With GGA-PBE, we obtain for K₂S₃ (space group Cmc2₁) a density of 2.033 g/cm³, an avg. NN distance r_NN of 2.537 Å, a unit-cell parameter a of 7.341 Å, a lattice parameter b of 10.23 Å, a unit-cell parameter c of 7.586 Å and an average first-shell bond length around the K site of 3.343 Å. As measured, it has a density of 2.12 g/cm³ (directly measured, not X-ray density) and a = 7.309, b = 9.914, c = 7.473 Å (diffraction, on the paper's own axes).